Simulation summary

Q: What does GGA-PBEsol give for ordered Mg<sub>0.75</sub>Zn<sub>0.25</sub>Se (I-42m) (remark: without LO-TO splitting)?
A: The highest zone-center phonon frequency is 303 cm-1.

Q: What does GFN1-xTB (tight binding) give for B<sub>3</sub>P<sub>2</sub>N (Cmcm)?
A: The highest zone-centre vibration of the computed cell is 1104 cm⁻¹.

Task: estimate the r2SCAN meta-GGA result for Hg<sub>2</sub>CdZnO<sub>4</sub> (I-42m) (remark: doubtful: the cell is unstable against strain in DFT).
Answer: elastic constant C11 115.8 GPa, elastic constant C12 104.9 GPa, elastic constant C13 108.4 GPa, elastic constant C33 129.9 GPa and elastic constant C44 -32.89 GPa

Task: estimate the GGA-PBEsol result for CsRbAlInO4 (P2/m) (remark: without LO-TO splitting).
Answer: highest zone-center phonon frequency 521 cm-1

Task: estimate the BLYP+D3(BJ) result for alpha-AgGaO<sub>2</sub> ([1-100] axis strained uniaxially by +3%).
Answer: volume 12.7 Å³/atom
As measured, unstrained AgGaO2 (Pna21) has a volume of 13.59 Å³/atom (293 K, diffraction).

Task: estimate the GGA-PBEsol result for ordered Si<sub>0.5</sub>Ge<sub>0.125</sub>Sn<sub>0.375</sub> (Pmm2) (at a pressure of 2 GPa).
Answer: lowest optical phonon at the zone centre (negative if imaginary) 51.76 cm⁻¹

Q: What does r2SCAN+rVV10 give for NbTaS<sub>3</sub>Se (P3m1)?
A: The density of states within about 0.2 eV of the Fermi level is 0.572 states/eV per atom.

Q: What does HSE06 hybrid DFT give for Hf2RuCu (Fm-3m) (remark: without LO-TO splitting)?
A: The highest zone-center phonon frequency is 162 cm-1.

Task: estimate the r2SCAN meta-GGA result for YAl<sub>2</sub>B<sub>2</sub>N<sub>5</sub> (Imm2).
Answer: hole mass (harmonic mean over directions) 1.563 m_e

Task: estimate the EAM (force field) result for TiMo<sub>2</sub>Pt (Ama2) (remark: without LO-TO splitting).
Answer: highest zone-center phonon frequency 398 cm-1

Task: estimate the GGA-PBEsol result for YCoSi (P4/nmm).
Answer: net magnetic moment 0.04 μB/atom

Task: estimate the GGA-PBEsol result for SnGe2Se6 (C2/c).
Answer: bulk modulus 19 GPa

Task: estimate the DFT-LDA result for KInO2 (P63/mmc).
Answer: lowest optical phonon at the zone centre (negative if imaginary) 59.96 cm⁻¹

Q: What does HSE06 hybrid DFT give for Ti2MoGa (Fm-3m) (remark: doubtful: it includes the strain energy of another functional's geometry)?
A: The formation energy is -0.39 eV/atom.

Task: estimate the WC result for CdHf<sub>3</sub>N<sub>4</sub> (Pm-3m).
Answer: density of states within about 0.2 eV of the Fermi level 0.162 states/eV per atom

Task: estimate the r2SCAN meta-GGA result for Sr2CaSe3 (P-3m1).
Answer: elastic constant C13 30.50 GPa, elastic constant C33 80.64 GPa, elastic constant C44 38.41 GPa, Poisson's ratio (Hill average) 0.226, longitudinal speed of sound in a polycrystal 4.567 km/s and transverse speed of sound in a polycrystal 2.716 km/s

Task: estimate the HSE06 hybrid DFT result for Ir3Li (P4/mmm) (remark: doubtful: it includes the strain energy of another functional's geometry).
Answer: formation energy 0.07 eV/atom

Q: What does GGA-PBEsol give for CsRbCd<sub>2</sub>P<sub>2</sub> (P4mm)?
A: The calculated band gap is 0.49 eV.

Task: estimate the HSE06 hybrid DFT result for WGe<sub>5</sub>C<sub>6</sub> (C222).
Answer: volume 12.3 Å³/atom

Task: estimate the MN12-L result for AgNCO (P2<sub>1</sub>/m) (ε = -4.5% along [100], all other strain components zero).
Answer: calculated smallest direct gap 3.083 eV

Task: estimate the r2SCAN meta-GGA result for CuHg<sub>2</sub>AlTe<sub>4</sub> (I-42m).
Answer: lowest optical phonon at the zone centre (negative if imaginary) 32.62 cm⁻¹

Q: What does HSE12s give for Rb<sub>2</sub>MoO<sub>2</sub>S<sub>2</sub> (C2/c)?
A: The volume is 26.6 Å³/atom.

Task: estimate the AM05 result for InGaY<sub>4</sub>As<sub>6</sub> (Cm) (remark: doubtful: it includes the strain energy of another functional's geometry).
Answer: formation energy -0.77 eV/atom

Q: What does GGA-PBEsol give for La<sub>3</sub>EuPo<sub>4</sub> (Pm-3m)?
A: The density is 8.325 g/cm³, the mean distance to the nearest neighbour is 3.272 Å, the lattice constant a is 6.543 Å, the mean distance from Eu to its 6 nearest neighbours is 3.272 Å and the mean distance from La to its 6 nearest neighbours is 3.272 Å.